Simulation summary

PBE+D3(BJ) run on ordered GaSe0.75S0.25 in P3m1 finished: volume = 23.9 Å³/atom
DFT-r2SCAN run on thallium bismuth telluride in R-3m finished: lowest optical phonon at the zone centre (negative if imaginary) = 41.81 cm⁻¹
GFN1-xTB (tight binding) run on willemite-II Si3N4 in I-43d, -2.4% uniaxial strain along [111] finished: energy relative to the unstrained cell = 6.260 meV/atom, uniaxial stress, positive in tension = -8.054 GPa
DFT-PBE run on ordered Mg0.75Zn0.25O in Pm-3m finished: volume = 9.8 Å³/atom
SevenNet-0 (machine-learned potential) run on TiSi2O6 in C222 finished: volume = 16.0 Å³/atom
DFT-PBE run on NaGaSi2O6 clinopyroxene, +0.75% strain applied along the [010] axis finished: longest distance from Ga to its first shell of neighbours = 2.128 Å, mean transverse strain = -0.178 %
DFT-PBEsol run on Fe3Pt2Ni7 in Pmmm finished: density of states within about 0.4 eV of the Fermi level = 0.885 states/eV per atom, spin polarisation near the Fermi level = -55.31 %, largest spin moment on one atom = 3.069 μB
GFN1-xTB (tight binding) run on CuAgCl2 in P-4m2, at 1 GPa (remark: doubtful: it relaxed to a cell whose proportions differ from the given one's by over 8%) finished: calculated smallest direct gap = 1.769 eV
CHGNet 0.3.0+D3(BJ) (machine-learned potential) run on NaFeO2 in C2/m, +2% biaxial strain in the (001) plane (remark: doubtful) finished: volume = 10.9 Å³/atom [experiment: unstrained NaFeO2 (Pna21): volume = 13.60 Å³/atom (diffraction)]
DFT (LDA) run on KYCdN2 in P-4m2 finished: formation energy = -0.58 eV/atom
DFT-r2SCAN run on beryllium sulphate in I-4, -3% strain applied along the [110] axis finished: energy relative to the unstrained cell = 2.514 meV/atom, uniaxial stress, positive in tension = -1.740 GPa
MACE-MPA-0 (machine-learned potential) run on CeRhHg2In3 in P-4m2 finished: shear modulus (Hill average) = 31.13 GPa, Young's modulus (Hill average) = 79.35 GPa, elastic constant C11 = 99.52 GPa, elastic constant C12 = 25.30 GPa, elastic constant C13 = 47.63 GPa, elastic constant C33 = 88.81 GPa
DFT-PBEsol run on SnGeSi2O8 in Pm, biaxial ε∥ = -1.5%, (001) plane finished: hole mass (harmonic mean over directions) = 1.544 m_e, energy relative to the unstrained cell = 4.990 meV/atom, mean in-plane stress, positive in tension = -5.775 GPa
SevenNet-0 (machine-learned potential) run on ordered Sc0.5Al0.5N in Pna2_1 (remark: doubtful: it relaxed to a cell whose proportions differ from the given one's by over 8%) finished: volume = 12.4 Å³/atom
DFT-PBE run on WMo3Se5Te3 in P3m1 (remark: doubtful: the gap is so narrow that the bands may be inverted) finished: hole mass (harmonic mean over directions) = 1.256 m_e
MACE-MPA-0 (machine-learned potential) run on Sc2MgCdAl2O8 in Pm finished: volume = 11.6 Å³/atom